{"formula": "ZrBr4", "sg": "P2/c", "xc": "SCAN", "remark": "doubtful: it includes the strain energy of another functional's geometry", "ΔHf [eV atom⁻¹]": -1.74, "measured": "ZrBr4 (Pa-3): formation enthalpy -760.7 kJ/mol (single crystal, 298.15 K, solution calorimetry)"}
{"formula": "rock-salt magnesium sulfide", "xc": "AM05", "ΔHf [eV atom⁻¹]": -1.45, "measured": "formation enthalpy -347 kJ/mol (298 K)"}
{"formula": "Ta2W2CN3", "sg": "Fmm2", "xc": "DFT (PBE)", "ΔHf [eV atom⁻¹]": -0.66}
{"formula": "HfZrTiN3", "sg": "Imm2", "xc": "SevenNet-0 (machine-learned potential)", "ΔHf [eV atom⁻¹]": -1.76}
{"formula": "hafnium titanate", "sg": "Pc", "xc": "DFT-LDA", "remark": "doubtful: it includes the strain energy of another functional's geometry", "ΔHf [eV atom⁻¹]": -3.76, "measured": "HfTiO4 (orthorhombic alpha-PbO2 type, disordered, Pbcn): formation enthalpy -2034 kJ/mol (powder, 298 K, oxide-melt solution calorimetry with tabulated oxide enthalpies)"}
{"formula": "CsCuO", "sg": "Cmcm", "xc": "DFT (PBEsol)", "ΔHf [eV atom⁻¹]": -0.99}
{"formula": "ThAgPO", "sg": "P4/nmm", "xc": "r2SCAN meta-GGA", "ΔHf [eV atom⁻¹]": -2.07}
{"formula": "MnP-type PdSi", "sg": "Pnma", "xc": "optB88-vdW", "ΔHf [eV atom⁻¹]": -0.40, "measured": "formation enthalpy -54 kJ/mol"}